First-principles data

crystal & space group & system & theory & remark & result & experiment \\
\hline
SbSiSe & #2 & - & r²SCAN+rVV10 & - & calculated band gap 0.76 eV & - \\
Dion–Jacobson KCa2Nb3O10 & #11 & - & HSE06 & - & volume 13.8 Å³ per atom & volume 13.85 Å³/atom (diffraction) \\
ScGeO & #129 & (1 0 0) slab & r2SCAN & - & surface energy 1.06 J/m² & - \\
Tm3B5O12 & #53 & - & r2SCAN & - & shear modulus 125 GPa; Young's modulus 313 GPa & - \\
Zr3PbN & Cmcm & - & the Boltzmann equation for a metal (on r²SCAN's electron-phonon coupling, with PBEsol's spin-orbit correction) & - & mean free path of electrons at 300 K in r2SCAN, with any correction for spin-orbit coupling 4.6 nm; phonon-limited resistivity at 300 K in r2SCAN, with any correction for spin-orbit coupling 46.32 μΩ cm; resistivity at 300 K of a square wire 8 nm wide in r2SCAN, with any correction for spin-orbit coupling 28.0 μΩ cm; Drude lifetime of the electrons at 300 K in r2SCAN, with any correction for spin-orbit coupling 10.3 fs; ratio of the highest to the lowest resistivity by direction 5.55; phonon-limited resistivity at 300 K along the best direction 21.96 μΩ cm & - \\
alpha-Li5AlO4 & - & temperature: 300 & r2SCAN & - & share of the heat-carrying phonons' scattering that is by four-phonon collisions at 300 K by the Boltzmann equation in r2SCAN 3.9 %; free path beyond which half of the heat is carried at 300 K by the Boltzmann equation in r2SCAN 33.2 nm & - \\
Dy2Ni3Ga5 & #72 & - & r2SCAN & 4f moments left out; the magnetic order is undecided & net magnetic moment 0.00 μB per atom & - \\
Sr2LaCu4O8 & Cmmm & (010) surface & r2SCAN & - & surface energy 0.91 J/m² & - \\
Ruddlesden-Popper Sr3Fe2O6 & #139 & (0 0 1) slab & r2SCAN & - & surface energy 0.74 J/m² & - \\
ScInS3 & Fddd & temperature: 600, bands: hse06, carriers: holes, doping: 19 & phonons at Γ and the response to a field (r²SCAN+rVV10) & - & static permittivity, as AMSET was given it 21.2; polar phonon's effective energy 36 meV & - \\
LaC & #139 & - & r²SCAN+rVV10 & - & formation energy 0.23 eV per atom & - \\
Ti2VO4 & #43 & - & r²SCAN+U & - & formation energy -2.83 eV per atom & - \\
Fe(SeO3)F & #14 & - & r²SCAN+U & - & calculated least direct gap 2.77 eV; calculated band gap with spin-orbit coupling 2.74 eV & - \\
AlCl3 & #12 & - & r²SCAN+rVV10 & - & net magnetic moment 0.00 μB per atom & - \\
Co(NO3)2·2H2O & #14 & - & r²SCAN+U+rVV10 & - & formation energy -0.81 eV per atom & Co(NO3)2(H2O)2 (phase not stated): formation enthalpy -244.2 kcal/mol, or -0.706 eV/atom (298 K) \\
NdFeGe2 & P21/m & (010) surface, no spin & LDA & - & surface energy 1.48 J/m² & - \\
KDyCdTe3 & #63 & - & r²SCAN+rVV10 & - & lattice thermal conductivity along a at 300 K by the Boltzmann equation in r2SCAN 1.49 W/(m K); lattice thermal conductivity along b at 300 K by the Boltzmann equation in r2SCAN 0.37 W/(m K); lattice thermal conductivity along c at 300 K by the Boltzmann equation in r2SCAN 1.00 W/(m K); free path beyond which half of the heat is carried at 300 K by the Boltzmann equation in r2SCAN 14.0 nm; mean lattice thermal conductivity with one isotope of each element at 300 K by the Boltzmann equation in r2SCAN 0.96 W/(m K); share of the heat-carrying phonons' scattering that is by four-phonon collisions at 300 K by the Boltzmann equation in r2SCAN 13.7 % & - \\
CaSnO3 & R-3 & - & optB86b-vdW & - & density 5.10 g/cm³; energy above competing phases 7 meV/atom & CaSnO3 (perovskite type, Pnma): density 5.572 g/cm³ (X-ray cell volume) \\
Sr3As4 & #43 & - & r²SCAN, static, by perturbation theory & - & static d for like polarisations in the best direction 43.15 pm/V; powder's static d 31.18 pm/V & - \\
AuSb & #194 & (10-11) slab & r2SCAN & - & work function 4.66 eV & - \\
paraelectric SrBi4Ti4O15 & - & - & HSE06 & - & volume 12.3 Å³ per atom & - \\
Sc12Co5Al & #71 & - & r²SCAN, from the optical spectrum & - & plasma energy of the free electrons 1.23 eV & - \\
Ba3Ag3In & Cmcm & (021) surface & r2SCAN & - & surface energy 0.51 J/m² & - \\
SrMg2Cu9 & P63/mmc & - & r2SCAN & - & bulk modulus 98 GPa & - \\